First-principles data

1. HfS2 [Fd-3m]: r²SCAN+D4 calculated minimum direct band gap 0.90 eV
2. PbCdTeO6 [P-31c]: r²SCAN calculated minimum direct band gap 1.34 eV
3. Ti2CoAl3 [P6_3/mmc], (21-30) surface plane: r²SCAN work function Φ 4.05 eV
4. Pd7Al13 [Cm], interstitial He: r²SCAN net cell magnetic moment change ΔM for one added He atom 0.00 μ_B
5. orthorhombic SrIrO3: r²SCAN elongation of the equilibrium morphology 1.16, equilibrium morphology flatness 1.06, dominant facet family's share of the equilibrium crystal shape (ECS) area 28 %, ⟨γ⟩_Wulff 1.16 J m-2, E_form (5 nm NP) -1.683 eV per atom, ECS sphericity 0.95
6. ZrCu2As2 [P-3m1]: r²SCAN shear modulus μ 44 GPa, Young's modulus E 118 GPa
7. W3Rh2SiC [Fd-3m]: r²SCAN theoretical density 14.43 g/cm^3, decomposition energy (negative if stable) 164 meV per atom, cohesive energy 6.94 eV per atom, electronic DOS g(E_F) 0.76 per eV per atom
8. CsTaWN4 [I-4]: HSE calculated minimum direct band gap 2.36 eV
9. Ir4SnSb3 [Pmmn], (103) surface: r²SCAN work function Φ 4.73 eV
10. CsHf10Te4 [P4/mmm]: r²SCAN+rVV10 bulk modulus 49 GPa
11. Y20Hf9N32 [Cm]: HSE calculated VBM–CBM gap 1.32 eV
12. Ba7BiCu4Ir4O24 [P1]: HSE (remark: the magnetic order is undecided) largest atomic magnetic moment 1.20 μ_B, magnetization 0.02 T, ferromagnetic stabilization energy relative to the lowest competing magnetic order -3 meV per magnetic atom
13. PbLu5Y6O18 [P1]: r²SCAN bulk modulus 141 GPa
14. W18O53 [P-1]: HSE calculated VBM–CBM gap 0.00 eV
15. MgRe2N4 [Pnnm], (310) surface plane: r²SCAN surface energy γ 2.06 J m-2
16. CuPt-ordered Ga2AsP [R3m]: r²SCAN atomic volume 21.5 Å^3/atom
17. HgInAlS4 [I-4]: r²SCAN theoretical density 4.61 g/cm^3, decomposition energy (negative if stable) 21 meV per atom, cohesive energy 3.41 eV per atom
18. VWGaB2 [Pmmn]: r²SCAN atomic volume 10.6 Å^3/atom
19. Cu6RuV8ReO32 [C2/m]: r²SCAN+U+rVV10 ΔH_f -1.71 eV per atom
20. Sr4Mg2WTeO12 [R-3]: r²SCAN+rVV10 theoretical density 6.10 g/cm^3, decomposition energy (negative if stable) -1 meV per atom, cohesive energy 5.68 eV per atom
21. dolomite-type SrSn(BO3)2, (10-14) surface plane: band alignment in G0W0 (on r²SCAN's bands) (remark: about 0.9 eV more on a face of like energy) E_vac − E_VBM (G0W0, lowest-energy surface) 8.79 eV, EA (G0W0, most stable surface) 1.77 eV
22. chalcopyrite ZnSiP2 [I-42d]: r²SCAN+rVV10 total magnetic moment per atom 0.00 μB/atom
23. wurtzite GaAs [P63mc]: r²SCAN theoretical density 5.27 g/cm^3, decomposition energy (negative if stable) 11 meV per atom, cohesive energy 3.29 eV per atom; vs observed: GaAs (zincblende, F-43m): density = 5.316 g/cm³ (300 K), cohesive energy = 3.3 eV per atom
24. Sr7PbCu16O24 [Pmmm]: r²SCAN+U theoretical density 5.78 g/cm^3, decomposition energy (negative if stable) 23 meV per atom
25. Rb2Si4O9 [P63/m]: r²SCAN, of the electrons alone, at long wavelengths optical index n 1.640, optical anisotropy Δn 0.013
26. alpha-MoO3 [Pnma]: HSE calculated minimum direct band gap 4.32 eV; vs observed: MoO3 (orthorhombic alpha-MoO3, Pnma): smallest direct gap = 3.2 eV (nanostructure, diffuse reflectance spectroscopy)
27. Zr5In7Al5Sn3 [F222]: LDA bulk modulus 101 GPa
28. CsSnF3 (cesium trifluorostannate) [Pm-3m]: r²SCAN atomic volume 21.2 Å^3/atom; vs observed: CsSnF3 (P21/c): volume = 22.72 Å³/atom (296 K, diffraction)
29. W24N47Cl [C2]: r²SCANh calculated VBM–CBM gap 0.87 eV
30. YbPtCu4 [F-43m], (311) surface plane: r²SCAN surface energy γ 1.50 J m-2
31. H2SiCO [Pnma]: r²SCAN+rVV10 bulk modulus 29 GPa
32. Cs4Ni2Te5S [C2], (31-1) surface plane: r²SCAN+rVV10 (remark: about 0.5 eV more on a face of like energy) depth of the conduction band minimum below the vacuum level in semilocal DFT 3.00 eV, semilocal ionization energy 3.27 eV